Formula  Space group  Case  Method  Remark  Maximum zone-center phonon frequency (no LO-TO splitting) [cm^-1]  experiment
NiSiTi  P$\bar{6}$2m  -  SevenNet-0 (machine-learned potential)  without LO-TO splitting  341  -
MoN$_{5}$V$_{4}$  R$\bar{3}$m  -  MACE-MPA-0 (machine-learned potential)  without LO-TO splitting  421  -
rock-salt scandium monosulfide  Fm$\bar{3}$m  -  PET-OMat-S (machine-learned potential)  without LO-TO splitting  304  -
CaSrF4  R-3m  -  PET-MAD-S 1.6 (machine-learned potential)  without LO-TO splitting  321  -
alpha-PbO2-type germanium oxide  -  -  r2SCAN+D3(BJ)  without LO-TO splitting  829  GeO2 (rutile-type, P42/mnm): highest zone-centre phonon 873 cm⁻¹ (300 K, micro-Raman spectroscopy)
zinc(II) selenide (ZnSe)  -  +1% biaxial strain in the (001) plane  PBEsol  without LO-TO splitting  207  unstrained ZnSe (zinc blende, F-43m): highest zone-centre phonon 205 cm⁻¹ (powder, 300 K, Raman scattering)
GeNb  Fm$\bar{3}$m  -  PET-MAD-S 1.6 (machine-learned potential)  without LO-TO splitting  247  -
marcasite-type ruthenium diarsenide  -  +0.8% biaxial strain in the (001) plane  MACE-MPA-0 (machine-learned potential)  without LO-TO splitting  250  -
SSeSr  Cc  -  r2SCAN  without LO-TO splitting  348  -
GaInO$_{3}$  R3c  -  revPBE  without LO-TO splitting  587  -
Ag2InGe  Fm-3m  -  PET-OMat-S (machine-learned potential)  without LO-TO splitting  104  -
BiNaO$_{6}$Zr$_{2}$  P4/mmm  -  MACE-MPA-0+D3(BJ) (machine-learned potential)  without LO-TO splitting  791  -
rutile-type nickel difluoride  -  +3% biaxial strain in the (001) plane, other dimensions held  LDA  doubtful; without LO-TO splitting  396  -
O$_{4}$RuTi  P$\bar{4}$2$_{1}$m  +1% uniaxial strain along [001], other dimensions held  SevenNet-0 (machine-learned potential)  without LO-TO splitting  699  -
N$_{2}$Sr$_{2}$Zn  I4/mmm  +1% biaxial strain in the (001) plane  PBE  without LO-TO splitting  639  -
As$_{2}$Br$_{2}$GaTa  Pm  -  PBE+D3(BJ)  without LO-TO splitting  267  -
Ge$_{2}$O$_{6}$TiZr  P4mm  -  MACE-MPA-0 (machine-learned potential)  without LO-TO splitting  847  -
NbS2  P-3m1  +2% biaxial strain in the (0001) plane  PBE+D3(BJ)  without LO-TO splitting  390  unstrained NbS2 (3-layer polytype, R3m): highest zone-centre phonon 450 cm⁻¹ (Raman spectroscopy)
AsGaInN  P3m1  -  PET-MAD-S 1.6 (machine-learned potential)  without LO-TO splitting  550  -
Ga$_{4}$N$_{3}$P  P$\bar{4}$3m  at 10 GPa  GFN1-xTB (tight binding)  without LO-TO splitting  465  -
Pb3Se2Te  P-3m1  +1.5% biaxial strain in the (0001) plane  PW91  without LO-TO splitting  134  -
CrSi2  P6422  -0.75% biaxial strain in the (0001) plane  PBE  without LO-TO splitting  471  unstrained CrSi2 (P6422): highest zone-centre phonon 456 cm⁻¹ (single crystal, 295 K, circularly polarised Raman)
CuLi$_{2}$P  Cmcm  -  PET-OMat-S (machine-learned potential)  without LO-TO splitting  423  -
trigonal tellurium  -  -  vdW-DF-cx  without LO-TO splitting  125  highest zone-centre phonon 141.1 cm⁻¹ (hexagonal (trigonal) tellurium, Raman)